* AuCd-type MoPt, under +1.2% shear between [010] and [001]: PBEsol (remark: without LO-TO splitting) highest zone-center phonon frequency 227 cm⁻¹
* Ba2SrMn2O8 (R-3m), biaxially strained by +0.75% in the (0001) plane: HSE06 calculated band gap 3.4 eV
* CaSn2 (P-3m1), uniaxial strain ∥ [11-20]: +1.5%: optPBE-vdW energy relative to the unstrained cell 0.831 meV/atom, uniaxial stress, positive in tension 0.430 GPa
* alpha-Bi2SeO5: rVV10 (remark: without LO-TO splitting) highest zone-center phonon frequency 744 cm⁻¹
* Ge7C (Amm2), under biaxial strain of +1.6% in the (001) plane, other dimensions fixed: r2SCAN lowest optical phonon at the zone centre (negative if imaginary) 64.71 cm⁻¹
* NiAuIn2 (P-3m1): HSE06 density of states within about 0.4 eV of the Fermi level 0.355 states/eV per atom
* rock-salt ZnS: PET-MAD-S 1.6 (machine-learned potential) volume 16 Å³ per atom [experimental value: ZnS (8-layer polytype, P63mc): volume = 19.71 Å³/atom (diffraction)]
* Mn2CoAl (F-43m), under +4.5% shear between [110] and [001]: WC (remark: doubtful: the run may have ended in a false, metastable or unconverged electronic or spin state) largest spin moment on one atom 3.169 μB